DFT results

compound, space group, case, method, volume [Å3/atom], expt.
Co2NiAg, Pmm2, -, MACE-MPA-0 (machine-learned potential), 12.8, -
In4B4As3Sb5, Pmm2, -0.75% uniaxial strain along [100], GGA-PBEsol, 23.3, -
Hf2Ni, I4/mcm, -, r²SCAN, 17.6, volume 17.95 Å³/atom (diffraction)
Na2Zn2O3, P2_1/c, -, r²SCAN, 12.7, volume 12.91 Å³/atom (diffraction)